CoMoEuP₂ (I4̄m2, No. 119) was studied in r²SCAN (remark: doubtful: it relaxed to a cell whose proportions differ from the given one's by over 8%; without LO-TO splitting), where its top zone-centre optical mode equals 432 cm^-1. PdV (P4/mmm, No. 123) was studied in PET-OMAD-S (machine-learned potential), where its elastic constant C44 equals 137.3 GPa, its ν_H equals 0.262, its longitudinal sound speed in the polycrystalline material equals 6.159 km s⁻¹, its polycrystalline shear wave velocity equals 3.496 km s⁻¹ and its Debye temperature derived from elastic moduli equals 484.9 K. Within BEEF-vdW, Ti₄STe₇ (P3m1, No. 156) is found to have an E_f of -0.7 eV atom⁻¹. TaPd2 (Immm) (-2.25% uniaxial strain along [001]) was studied in r²SCAN, where its theoretical E_g equals 0.0 eV. Sn₂Ge₇Si (P1, No. 1) was studied in r²SCAN, where its electron band mass equals 0.02 m0. Within HISS, V5RhSi2 (P-4m2) (on the lattice of V5RhGa2) is found to have a theoretical E_g of 0.0 eV. Experiment gives unstrained TaNO (C2/m) a volume of 13.51 Å³/atom (diffraction). TaNO (C2/m) (-2.4% biaxial strain in the (001) plane) was studied in r2SCAN+D3(BJ), where its atomic volume equals 13 Å³/atom. xenotime-type GdAsO₄ was studied in GGA-PBEsol, where its atomic volume equals 13 Å³/atom.